Simulation summary

With PBEsol, we obtain for Sn4Ag2Pd (R-3m, #166) a V/N of 22.5 Å^3/atom.
Calculations on Nb5Li2K3O15 (P4/mbm, #127) with HSE06 yield a V/N of 12.6 Å^3/atom.
With HSE06, we obtain for Cs2TeO2F4 (I4/mmm, #139) (remark: doubtful: two programs disagree under PBEsol) a V/N of 22.4 Å^3/atom.
With vdW-DF2, we obtain for CS2 (P42/mnm, #136) a V/N of 28.4 Å^3/atom.
With rev-vdW-DF2, we obtain for PtMoSe3Te (Cm, #8) (external pressure of 1.5 GPa) a V/N of 21.4 Å^3/atom.
With r²SCAN, we obtain for Ga5Sc4Ba (P4/mmm, #123) a V/N of 21.0 Å^3/atom.
Calculations on CuSnBaSe3 (P21/m, #11) ((010)-plane biaxial strain: -1%) with PBEsol yield a V/N of 25.8 Å^3/atom.
Calculations on SnReTeS2Se (Cm, #8) ((010)-plane biaxial strain: -3%) with PBEsol yield a V/N of 22.1 Å^3/atom.
Calculations on NiAu2InBi (P3m1) with MACE-MPA-0 (machine-learned potential) yield a V/N of 23.3 Å^3/atom.
With r²SCAN, we obtain for AuRuTi4 (P4/mmm, #123) (+2.4% uniaxial strain parallel to [001]) a V/N of 16.3 Å^3/atom.
With WC, we obtain for AlCoFe (I4mm, #107) a V/N of 11.5 Å^3/atom.
Calculations on HgCdBeSe3 (P3m1, #156) with HSE06 yield a V/N of 25.0 Å^3/atom.
With vdW-DF3-opt1, we obtain for C (R-3m, #166) (-0.5% uniaxial strain parallel to [0001]) a V/N of 8.8 Å^3/atom. In the lab, unstrained C (Fd-3m) shows a volume of 5.67 Å³/atom (313 K, diffraction).
With r²SCAN, we obtain for Pt8Pb (I4/mmm) a V/N of 16.1 Å^3/atom.
Calculations on ZnSbSe2I (C2/m, #12) with r²SCAN yield a V/N of 27.1 Å^3/atom.
With r²SCAN, we obtain for Ga2Ni4FeMn (P4/mmm, #123) (+3% uniaxial strain parallel to [001]) a V/N of 11.9 Å^3/atom.